DFT results

1. HgCdC4N4S4 [I-4], +1.5% uniaxial strain along [100]: r2SCAN static ε_r 6.8
2. rhombohedral bismuth ferrite [No. 161]: r2SCAN mean atomic volume 12.4 Å³ per atom; vs experimental value: volume = 12.47 Å³/atom (295 K, diffraction)